Calculated properties

## trigonal TaSi2C2Sn(11-20) slab (P3m1), 9.3 Å slab
r²SCAN results
work function Φ: 4.54 eV

## NbAs2 (C2/m), (100) surface, 16.3 Å film
GGA-PBE results
work function Φ: 4.62 eV

## Ti2Sb (I4/mmm), (001) surface, 14.8 Å film
GGA-PBE results
work function Φ: 3.54 eV

## orthorhombic ordered NiGe0.5Si0.5(110) slab (Pmm2), 4.6 Å slab
GGA-PBE results
work function Φ: 4.75 eV

## hexagonal Li3Ag(0001) slab (P6_3/mmc), 4.6 Å slab
WC results
work function Φ: 3.05 eV

## orthorhombic lanthanum diantimonide(110) slab (Cmce), 4.5 Å slab
GGA-PBEsol results
work function Φ: 4.30 eV

## orthorhombic nickel monosilicide(010) slab (Pmmn), 9.8 Å slab
AM05 results
work function Φ: 4.67 eV
measured: NiSi (Pnma): work function = 4.82 eV

## monoclinic PtNiGe2(010) slab (P2_1/c), 5.9 Å slab
GGA-PBEsol results
work function Φ: 4.77 eV

## Ba2ScCAs (P-6m2), (11-20) surface, 4.2 Å film
AM05 results
work function Φ: 0.81 eV

## trigonal MgAl2(10-11) slab (P-3m1), 7.6 Å slab
BLYP results
work function Φ: 3.04 eV

## monoclinic PdNiGe2(010) slab (P2_1/m), 3.5 Å slab
GGA-PBEsol results
work function Φ: 4.86 eV

## TiIrSi2, (100) film, about 8 Å thick (on the ordered crystal's own axes), with Co for the outermost Ir
GGA-PBE results
work function Φ: 4.63 eV

## Ru2FePb (Fm-3m), (110) surface, 6.6 Å film
r²SCAN results
remark: doubtful
work function Φ: 4.34 eV

## orthorhombic Ta3CN2(010) slab (Amm2), 9.2 Å slab
RPBE results
work function Φ: 4.08 eV

## orthorhombic CoNiGeSi(110) slab (Pmm2), 8.9 Å slab
DFT-LDA results
work function Φ: 5.03 eV

## GaSbTe3, sheet
DFT-LDA results
remark: doubtful
work function Φ: 4.76 eV

## tetragonal niobium phosphide(110) slab (I4_1md), 7.0 Å slab
GGA-PBEsol results
work function Φ: 4.00 eV

## Li2VMoO4 (C2/m), (010) surface, 4.1 Å film
DFT-LDA results
work function Φ: 3.24 eV

## B2 cobalt aluminide(110) slab (Pm-3m), 5.9 Å slab
r²SCAN results
work function Φ: 4.89 eV

## CrB-type YGe(110) slab (Cmcm), 12.0 Å slab
r²SCAN results
work function Φ: 2.38 eV

## fluorite-type CoSi2 (Fm-3m), (111) surface, 18.4 Å film
GGA-PBEsol results
work function Φ: 5.16 eV
measured: CoSi2 (Fm-3m): work function = 4.77 eV (photoemission in ultrahigh vacuum)

## orthorhombic IrPt(010) slab (Pmmn), 7.7 Å slab
r²SCAN results
work function Φ: 5.63 eV

## rhombohedral CoZnAsBr(11-20) slab (R3m), 5.3 Å slab
DFT-LDA results
work function Φ: 4.83 eV

## monoclinic Pd7Ga3(010) slab (C2/m), 8.2 Å slab
r²SCAN results
work function Φ: 4.64 eV

## CuC2N2S2, Li-on-Cu substitution (Li_{Cu}) in a sheet, substitution level 1/5
DFT-LDA results
work function Φ: 5.98 eV

## hexagonal tantalum nitride(10-10) slab (P-62m), 16.5 Å slab
GGA-PBE results
work function Φ: 4.37 eV
measured: TaN (phase not stated): work function = 4.3 eV (film, approximate, gate metal)

## orthorhombic TaWMo(010) slab (Fmm2), 4.6 Å slab
GGA-PBE results
work function Φ: 4.56 eV

## lanthanum tritelluride, neutral La vacancy defect (Vac_{La}) in a sheet, 32 atoms/cell
rev-vdW-DF2 results
work function Φ: 5.47 eV

## tetragonal NbWO4(100) slab (I-4m2), 8.0 Å slab
RPBE results
work function Φ: 3.37 eV

## TiMo5 (P2/m), (100) surface, 8.2 Å film
GGA-PBEsol results
work function Φ: 3.93 eV

## palladium(111) slab, 9.0 Å slab
GGA-PBE results
work function Φ: 5.29 eV
measured: work function = 5.9 eV ((111) face)

## tetragonal SrPdPtAs2(110) slab (P4/nmm), 6.6 Å slab
GGA-PBE results
work function Φ: 3.92 eV